DFT results

formula	space group	case	theory	remark	result	measured
Cu2SnTe3	Imm2	at 3 GPa	HSE12s	doubtful	calculated band gap 0.4 eV	-
Ni₂AuCuIn₈	P422	+1.5% shear strain between [001] and [110]	HSE	-	density of states within about 0.4 eV of the Fermi energy 0.355 states/eV per atom; E(ε) − E(0) 0.136 meV per atom; τ 0.179 GPa	-
P3Cl14Br	I4/m	-3% uniaxial strain along [110], other dimensions held	r²SCAN	-	average electron effective mass 0.88 m_e	-
Fe2Sb3	R-3c	-1.5% biaxial strain in the (0001) plane	r²SCAN+rVV10	doubtful	mL (most magnetic element) 0.098 μB; E(ε) − E(0) 3.082 meV per atom; avg. in-plane stress (+ = tension) -1.706 GPa	-
ordered In₀.₈Ga₀.₂As	I-4	-	GGA-PBEsol	-	average volume per atom 27 Å3/atom	-
SnGeSi₄C₄	Cm	-	GGA-PBEsol	-	density of states within about 0.2 eV of the Fermi energy 0.088 states/eV per atom	-
CdSn₃S₃Se	R3m	on the lattice of CdPb3S3Se	r²SCAN	-	avg. NN distance rNN 2.776 Å; average nearest-neighbor distance at the 6-coordinate Sn site 2.998 Å	-
γ-Cu3Sn	Fm-3m	at 16 GPa	r²SCAN+D3(BJ)	-	density of states within about 0.2 eV of the Fermi energy 0.184 states/eV per atom; ⟨vF⟩ 13.61 10⁵ m/s	-
CdAl₂O₄	P2₁/m	+2% biaxial strain in the (001) plane	r²SCAN	doubtful	directional harmonic mean hole mass ⟨1/mh*⟩⁻¹ 1.931 m_e; E(ε) − E(0) 6.600 meV per atom	-
Co₂PdSi₂	P4/mbm	+2.4% biaxial strain in the (100) plane	r²SCAN	-	density of states within about 0.2 eV of the Fermi energy 0.541 states/eV per atom; avg. in-plane stress (+ = tension) 8.445 GPa	-
Ge₂MnReO₆	Fm-3m	-	CHGNet 0.3.0 (machine-learned potential)	-	average volume per atom 12 Å3/atom	-
V₅Si	Cmmm	+1% biaxial strain in the (001) plane	r²SCAN	-	longest center-to-vertex distance in the Si coordination polyhedron 3.090 Å; strain component in the direction normal to (001) -1.111 %	-
CdHg₄S₂Se₃	Imm2	-	PET-MAD-S 1.6 (machine-learned potential)	-	K0 49 GPa	-
C₄Se₆	P2₁/c	-	SevenNet-0+D3(BJ) (machine-learned potential)	doubtful: it relaxed to a cell whose proportions differ from the given one's by over 8%	average volume per atom 20 Å3/atom	-
In₃GaAl₂As₆	Cm	-1.2% biaxial strain in the (001) plane	r²SCAN	-	average electron effective mass 0.07 m_e	-
Mg₆ZnGa₂	P-62m	-	SevenNet-l3i5 (machine-learned potential)	without LO-TO splitting	maximum zone-center phonon frequency (no LO-TO splitting) 219 1/cm	-
Mn₂Fe₃Sn₃	Pmmm	-	PBEsol+DMFT	-	max. long-lived d moment (PM state) 3.351 μB; max. instantaneous d moment 3.534 μB	-
BeHg₃S₄	P-43m	-	PET-MAD-S 1.6 (machine-learned potential)	-	lowest Γ-point phonon frequency excluding acoustic modes (imaginary reported as negative) 27.34 1/cm	-
MoIrNi	P2₁/m	-0.5% biaxial strain in the (001) plane	HSE	-	density of states within about 0.2 eV of the Fermi energy 0.545 states/eV per atom; E(ε) − E(0) 0.981 meV per atom; avg. in-plane stress (+ = tension) -2.304 GPa	-
Ba3SrTa2O9	P-3m1	-	GGA-PBEsol	-	c33 102.1 GPa; c44 52.28 GPa; ν_VRH 0.283; polycrystalline P-wave velocity 4.827 km s⁻¹; vt (polycrystal) 2.656 km s⁻¹; Debye characteristic temperature from elastic data 354.1 K	-
ZrPdGe	P63mc	-	PBEsol+DMFT	-	max. long-lived d moment (PM state) 0.000 μB; max. instantaneous d moment 0.808 μB; m*/m_band 1.009	-
ScNi₂Si₃	I4/mmm	-	PBEsol+DMFT	-	max. long-lived d moment (PM state) 0.084 μB; max. instantaneous d moment 0.986 μB; m*/m_band 1.100	-
CdGePAs	P1	-	HSE	-	ρ 5.066 g cm⁻³; avg. NN distance rNN 2.420 Å; unit-cell edge length a 6.895 Å; b-axis length 6.937 Å; lattice parameter c 8.304 Å	-
Ba2CuNi3P8	P-4m2	-2.4% uniaxial strain along [110]	r²SCAN	-	mean transverse normal strain 0.794 %	-
HfSnS₄	P-3m1	-	HISS+SOC	-	average electron effective mass 0.60 m_e	-
VS₂	Pa-3	spins up-up-down-down	GGA-PBEsol	-	net magnetization 0.0 μB/atom	-
Pb3HgSe4	P4/mmm	-	GFN1-xTB (tight binding)	-	c44 18.57 GPa; ν_VRH 0.291; polycrystalline P-wave velocity 3.939 km s⁻¹; vt (polycrystal) 2.138 km s⁻¹; Debye characteristic temperature from elastic data 241.4 K	-
Li₂O	P4₂/mnm	-	GW (G0W0@r²SCAN)	-	calculated band gap 5.9 eV	Li2O (Fm-3m): band gap 8.0 eV (single crystal)
tetragonal ZnV₂O₄	-	+3% biaxial strain in the (100) plane, other dimensions held	BEEF-vdW	-	density of states within about 0.4 eV of the Fermi energy 0.642 states/eV per atom; largest single-site spin moment (m_max) 1.689 μB	unstrained ZnV2O4 (I41/amd): ordered moment 0.65 μB (for V, 1.8 K, neutron powder diffraction)
Li8In	I4/mmm	-	GGA-PBEsol	-	R(589 nm) 79.60 %; optical constant n at 589 nm 0.653; absorption index k at 589 nm 3.175; optical constant n at 193 nm 0.401; absorption index k at 193 nm 1.086	-
Au2CdGeTe4	Amm2	-	MACE-MPA-0 (machine-learned potential)	-	lowest Γ-point phonon frequency excluding acoustic modes (imaginary reported as negative) 12.08 1/cm	-
Ga₄NAs₂Sb	R3m	-	PET-OMat-S (machine-learned potential)	-	K0 59 GPa	-